Computed values

formula; space group; case; theory; result; experiment
ordered LiTa0.5Nb0.5O3; R-3; +3% biaxial strain in the (0001) plane; DFT (PBE); calculated Eg^dir 2.923 eV; -
BaFCl; F-43m; -; DFT-LDA; "unit-cell parameter a 6.740 Å; crystallographic density Dx 4.161 g/cm3; mean nearest-neighbour (NN) spacing 2.918 Å"; BaFCl (phase not stated): density 4.51 g/cm³ (291 K, tetragonal)
Al2CTe; R3m; +3% shear strain between [1-100] and [0001]; HSE06 hybrid DFT; calculated band-gap energy 0.34 eV; -
B2 RuAl; -; +2% biaxial strain in the (001) plane, other dimensions held; r²SCAN+rVV10; calculated band-gap energy 0.00 eV; unstrained RuAl (Pm-3m): band gap 0 eV (metallic, no gap)